Simulation summary

GeSi$_2$N$_4$ (P2$_1$/m, No. 11) (-0.8% biaxial strain parallel to (001)) was studied in mBJ, where its calculated bandgap equals 4.90 eV.

zinc blende gallium monophosphide was studied in r²SCAN+D4, where its calculated bandgap equals 1.84 eV. In the lab, GaP (F-43m) shows a band gap of 2.3 eV (zinc-blende, indirect).

zinc blende aluminium antimonide (at p = 0.5 GPa) was studied in HSE06+D3(BJ), where its calculated bandgap equals 1.87 eV. In the lab, AlSb (zincblende, F-43m) at ambient pressure shows a band gap of 1.6 eV (0 K).

CsRbGe$_2$Cl$_6$ (Pm, No. 6) (under uniaxial strain of +0.8% in the [100] direction) was studied in hybrid DFT (HSE06), where its calculated bandgap equals 4.67 eV.

Within GW (G₀W₀@LDA), Janus SnSSe (P3m1, No. 156) is found to have a calculated bandgap of 1.15 eV. Experimentally, SnSSe (alloy, P-3m1) has a band gap of 1.59 eV (nanostructure, diffuse reflectance).

Within PBE0@PBE, Cs$_2$Pb$_2$Cl$_5$Br (Cmmm, No. 65) is found to have a calculated bandgap of 3.29 eV.

A freestanding sheet of NbMoSe$_4$ (biaxially strained in plane by +1.6%) was studied in DFT (r2SCAN), where its calculated bandgap equals 0.00 eV.

Within GW (G₀W₀@PBE), cubic LaAlO3 (Pm-3m) is found to have a calculated bandgap of 4.54 eV. Experimentally, LaAlO3 (perovskite, R-3c) has a band gap of 5.6 eV.

Within PBE+D3, CuSn$_3$O$_4$ (Pmm2, No. 25) (constrained to the CdSn$_3$O$_4$ lattice) is found to have a calculated bandgap of 0.00 eV.

Within LAK, YH$_3$O$_3$ (P6$_3$, No. 173) is found to have a calculated bandgap of 4.76 eV.

Within DFT (PBEsol), tetragonal lanthanum carbide is found to have a calculated bandgap of 0.00 eV. In the lab, it shows a band gap of 0 eV (tI6 (CaC2 type), a metal, no gap).

YCoGa$_5$ (P4/mmm, No. 123) (at p = 6 GPa) was studied in DFT (PBE), where its calculated bandgap equals 0.00 eV. In experiments on YCoGa5 (P4/mmm) at ambient pressure, the band gap is 0 eV (a metal, no gap).

Within DFT (LDA), PdTeSe (P2$_1$/c, No. 14) (under uniaxial strain of +0.8% in the [001] direction) is found to have a calculated bandgap of 0.00 eV.

gamma-phosphorus(V) nitride (biaxially strained by -3.6% in the (001) plane, cell otherwise fixed) was studied in HSE06@PBE, where its calculated bandgap equals 4.05 eV. In experiments on P3N5 (amorphous), the optical gap is 5.1 eV (film, approximate value).

W$_2$S$_3$Se (P3m1, No. 156) (at p = 4.5 GPa) was studied in DFT (r2SCAN), where its calculated bandgap equals 0.68 eV.

A freestanding sheet of PdBr$_2$ (palladium dibromide) was studied in hybrid DFT (HSE06), where its calculated bandgap equals 0.00 eV.

Na$_2$H$_3$CO$_4$F (P2$_1$/m, No. 11) (-2% biaxial strain parallel to (010)) was studied in DFT (PBEsol), where its calculated bandgap equals 5.12 eV.

Within revPBE, MgZnO$_2$ (P3m1, No. 156) (P3m1 site ordering, fraction of unlike pairs = 33%) is found to have a calculated bandgap of 1.71 eV. When MgZnO2 (alloy, P63mc) is measured, the band gap is 4.5 eV (film).

TiSiC2 (R3m) (on the lattice of ZrSiC2) was studied in AM05, where its calculated bandgap equals 1.15 eV.

Within revTPSS, ReMoO$_6$ (P4/mbm, No. 127) is found to have a calculated bandgap of 0.00 eV.

Within PBE0, Pb$_3$SnTi$_2$O$_9$ (Cm, No. 8) (under uniaxial strain of -1% in the [010] direction) (remark: doubtful: the cell may not be fully relaxed) is found to have a calculated bandgap of 4.27 eV.

Within DFT (LDA), NaLaHf2O6 (P4/mmm) is found to have a calculated bandgap of 3.48 eV.

Within optB88-vdW, W4S7Se (P3m1) (-3% uniaxial strain along [11-20]) is found to have a calculated bandgap of 0.85 eV.

Cs$_6$AuCuO$_2$ (P$\bar{6}$m2, No. 187) (+1% biaxial strain parallel to (0001)) was studied in PBE+D3, where its calculated bandgap equals 1.50 eV.

Within GW (G₀W₀@PBE), Ga2AlP2As (P3m1) is found to have a calculated bandgap of 2.07 eV.

W$_3$MoTe$_8$ (Pm, No. 6) (at p = 1.5 GPa) was studied in PBE+D3(BJ), where its calculated bandgap equals 0.00 eV.

Within WC, PdAg2ZnAl4 (Amm2) (+1.6% biaxial strain in the (010) plane, other dimensions held) is found to have a calculated bandgap of 0.00 eV.

A sheet of InGaSSe was studied in PBE+D3(BJ), where its calculated bandgap equals 1.30 eV.

PbGe$_7$ (P3m1, No. 156) (under uniaxial strain of -2% in the [0001] direction) was studied in DFT (PBE), where its calculated bandgap equals 0.00 eV.

Within hybrid DFT (HSE06), orthorhombic barium titanium oxide (-2.4% biaxial strain parallel to (001)) is found to have a calculated bandgap of 3.52 eV. Experimentally, unstrained BaTiO3 (P4mm) has a band gap of 3.1 eV (powder, diffuse reflectance).

Within DFT (PBEsol), LiAuPbN$_2$ (P$\bar{4}$m2, No. 115) (constrained to the LiAgPbN$_2$ lattice) is found to have a calculated bandgap of 0.00 eV.

Within hybrid DFT (HSE06), HfZr2WBr12 (R-3m) (remark: doubtful: the step to a band edge, which was taken from another method's bands, may not hold here) is found to have a calculated bandgap of 0.00 eV.